crystal	space group	system	theory	computed energy band gap [eV]	measured
zinc aluminate spinel	-	+0.5% [110] uniaxial strain	HSE06	5.9	-
Ti3PtS8	R-3m	at 4.5 GPa	HSE06+D3(BJ)	0.5	-
Sn2BO3Br	P321	-	AM05	2.7	-
O6 Ru1 Ti2	P312	-0.75% equibiaxial strain in (0001)	HSE06	0.0	-
Ga2 N1 Ni1 Pt1	P4/mmm	under 10 GPa	HSE06	0.0	-
Ge4 Ni1 Ti1	F222	-	r²SCAN	0.0	-
15R-silicon carbide	-	-	PBEsol	1.8	band gap = 3.0 eV (15R, indirect)
NaZn2AlSe4	Ama2	-	HSE06	1.9	-
barium disilicide	P4332	+2.4% biaxial strain parallel to (001), zero out-of-plane strain	HSE06	0.4	unstrained BaSi2 (Pnma): band gap = 1.3 eV
α-PbO2-type tin dioxide	Pbcn	+1.2% [001] uniaxial strain	HSE06	3.1	SnO2 (Pbcn): band gap = 3.74 eV (film, optical transmission)
C4H4Br2	P-1	constrained to the C4H4I2 lattice	evGW0@r²SCAN	6.0	-
Cr8 Ir1	I4/mmm	-1.5% [001] uniaxial strain	r²SCAN	0.0	-
LiIn3P2Te2	P-4m2	-	HSE06	1.6	-
Co3As	Pm-3n	-	HSE06	0.0	-
Cd1 Se2 Zn1	Pmc21	-	revPBE0	2.6	Cd1 Se2 Zn1 (alloy, F-43m): band gap = 2.1 eV (experimental value quoted from Adachi's 2009 compilation)
As4 N3 Na1 O6	P6/mmm	-	SOGGA	2.9	-
Ag1 Ti1	Pm-3m	constrained to the TiCo lattice	WC	0.0	-
SiN2	Pa-3	+2.4% biaxial strain in the (001) plane	DD-PBE0	6.6	-
Hf3Fe	Cmcm	+3% biaxial strain in the (001) plane	SCAN+rVV10	0.0	-
As2 Ba1 Pd2	C2/m	under 3 GPa	HSEsol	0.0	As2 Ba1 Pd2 (P4/mmm) at ambient pressure: band gap = 0 eV (a metal, no gap)
Ag1 Au1 Mg3 Rh1 Y3	P-6	-	HSE06	0.0	-
W3GeSi5	I4mm	-	HSE06	0.0	-
YInPb2O7	Imma	on the lattice of YInRu2O7	GW (G0W0 from HSE06)	2.7	-
In4 Mn4 Nb3 Ta5	I4mm	under 7.5 GPa	LDA (VWN)	0.0	-